When a neutral missing iodine atom (v_I) in Cs2ZrBr5I [#107] (36-atom cell) is calculated with HSE06, the calculated largest spacing between adjacent energy levels near the Fermi level is 3.124 eV, the total spin moment per cell is 1 μB and the maximum atom-resolved spin moment is 0.645 μB.
We ran LDA on Cd4ZnHgS6 [#8] and found that its formation enthalpy is -0.65 eV atom⁻¹.
When a neutral scandium-on-magnesium antisite (Sc_Mg) in MgSc2InN [#123] (30-atom cell) is calculated with PBEsol, the average DOS within approximately ±0.4 eV of the Fermi level is 0.278 states/eV per atom.
When the (10-10) surface of HfPdAs [P-62m] (23.0 Å film) is calculated with SevenNet-0 (machine-learned potential), the surface formation energy is 1.03 J/m^2.
We ran PBEsol on ZrIn2Al [#139] and found that its average DOS within approximately ±0.4 eV of the Fermi level is 0.351 states/eV per atom.
When a silicon substitutional on nitrogen (Si_N) in CuNO3 [#167] (1 in 8) is calculated with HSE06 (remark: doubtful: it includes the strain energy of another functional's geometry), the ΔE_sub is -5.98 eV.
We ran PBEsol on a neutral Ta vacancy (14-fold site) in Ta3Ni2 [I4/mmm] (25-atom cell) and found that its average DOS within approximately ±0.4 eV of the Fermi level is 0.819 states/eV per atom.
When a tin substitutional on silicon (Sn_Si) (site 13 of 13) in Ge2Si13C [#8] (1 in 39) is calculated with HSE06 (remark: doubtful: it includes the strain energy of another functional's geometry), the ΔE_sub is 0.63 eV.
We ran LDA on an atomically thin sheet of SiSe [#36] (1 layer) and found that its calculated direct band gap is 0.699 eV.
When the (0001) surface of IrAl3 [P63/mmc] (11.6 Å film) is calculated with LDA, the vacuum work function is 3.80 eV.
When a bismuth substitutional on arsenic (Bi_As) in BaRh2GaAs [#107] (1 in 5) is calculated with r2SCAN, the lattice constant a is 4.249 angstrom, the lattice parameter c is 12.08 angstrom, the average bond length at the dopant site (4 nearest neighbors) is 2.659 angstrom and the atomic volume change ΔΩ/Ω_0 is 2.092 %.
When the (010) surface of BiGaO3 [#26] (17.6 Å film) is calculated with HSE06, the E_vac − E_CBM is 3.47 eV.
We ran r2SCAN on CuS2 [R-3m] and found that its average DOS within approximately ±0.2 eV of the Fermi level is 0.413 states/eV per atom and its average Fermi velocity is 6.298 10⁵ m/s.
We ran r²SCANh+SOC on scheelite LuVO4 and found that its calculated largest spacing between adjacent energy levels near the Fermi level is 3.909 eV and its calculated highest occupied to lowest unoccupied eigenvalue gap is 3.909 eV. Measurements on LuVO4 (I41/amd) find a band gap of 3.87 eV (luminescence excitation spectra).
When a lead substitutional on titanium (Pb_Ti) (site 1 of 4) in Ti4VC2N3 [#160] (1 in 16) is calculated with r2SCAN, the average DOS within approximately ±0.4 eV of the Fermi level is 0.398 states/eV per atom.
We ran r2SCAN on the (10-10) surface of AuCrTe2 [#166] (3.4 Å film) and found that its surface formation energy is 0.51 J/m^2.